Computed values

formula, symmetry, case, functional, remark, static permittivity, experiment
NaLi3Sr2S4, "Cm, #8", -, DFT (PBEsol), -, 9.7, -
KInO2, "P-3m1, #164", -, DFT (PBEsol), -, 11.1, -
CsRbLiInH6, "P3m1, #156", (0001) in-plane biaxial strain of -1.6%, r2SCAN meta-GGA, -, 9.3, -
CsMg4PAs2, "P4/mmm, #123", under 1.5 GPa, DFT (PBEsol), doubtful, 12.9, -
cubic CaSiO3 perovskite, Pm-3m, +2% uniaxial strain along [001], r2SCAN meta-GGA, -, 22.1, "unstrained CaSiO3 (wollastonite, P-1): static permittivity 6 (at 10 kHz)"
Li4CaP2, R-3m, -, DFT (PBEsol), -, 16.6, -
thortveitite-type Lu2Si2O7, -, (100) in-plane biaxial strain of -3%, DFT (PBEsol), -, 9.1, -
HgMg3Te3Se, "Pm, #6", -, r2SCAN meta-GGA, doubtful, 10.1, -
Zn4O3S, "I-42m, #121", under 12 GPa, r2SCAN+D3(BJ), -, 8.4, -
Ba4SSe3, "R-3m, #166", -, r2SCAN meta-GGA, -, 12.6, -
Sr4Ca2P3At3, "C2/m, #12", -, r2SCAN meta-GGA, -, 11.5, -
Al2SSe2, "Cc, #9", -, r2SCAN+D3(BJ), -, 8.2, -
SrGeTa2O8, "C2/m, #12", -, DFT (PBEsol), -, 9.3, -
BaSrI2Cl2, "R3m, #160", -, DFT (PBEsol), -, 11.3, -
BaSeBr, "Immm, #71", -3% axial strain in the [010] direction, DFT (PBEsol), -, 7.5, -
SrTiO3, "R3c, #161", -, r2SCAN meta-GGA, -, 259.6, "SrTiO3 (cubic, Pm-3m): static permittivity 300"
double perovskite K2LiAlH6, -, under 4.5 GPa, r2SCAN meta-GGA, -, 7.3, -
SrCa2As2, "P-3m1, #164", "+2.4% equibiaxial strain in (0001), other strain components zero", r2SCAN meta-GGA, -, 14.3, -
Ba2MgSb2, "Cmc21, #36", -, DFT (PBEsol), doubtful, 17.0, -
Sr3Al2As4, "C2/c, #15", (100) in-plane biaxial strain of +1.5%, DFT (PBEsol), doubtful, 18.3, -
MgZnK2F6, "Fm-3m, #225", in the MgZnTl2F6 lattice, DFT (PBEsol), -, 10.1, -
ScInGa2N4, "I-4, #82", in the YInGa2N4 lattice, r2SCAN meta-GGA, -, 12.4, -
ceria (CeO2), Fm-3m, +1.5% shear strain between [001] and [110], r2SCAN+D3(BJ), -, 27.7, unstrained CeO2 (Fm-3m): static permittivity 23 (microwave dielectric resonator)
Li2PtO3, "C2/m, #12", under 5 GPa, r2SCAN+D3(BJ), -, 13.5, -
RbKPdBrCl3, "Pm, #6", -, DFT (PBEsol), -, 5.2, -
LaYO2Se, "I4mm, #107", -, r2SCAN meta-GGA, -, 27.9, -
Rb2BiSbO4, "C2, #5", -3% axial strain in the [100] direction, r2SCAN meta-GGA, -, 10.4, -
Rb4KH5, R-3m, -2% biaxial strain in the (0001) plane, DFT (PBEsol), -, 8.0, -
CsRbLi2Zn2O4, "C222, #21", -1% axial strain in the [001] direction, r2SCAN+D3(BJ)-ATM, -, 11.9, -
Cu2SiS3, "Cmc21, #36", -2% axial strain in the [100] direction, DFT (PBEsol), -, 10.8, -
RbLi2BiBr3Cl3, P1, +1% biaxial strain in the (100) plane, DFT (PBEsol), -, 9.3, -
Li2InGaTe4, I-4, at 8 GPa, r2SCAN meta-GGA, -, 9.3, -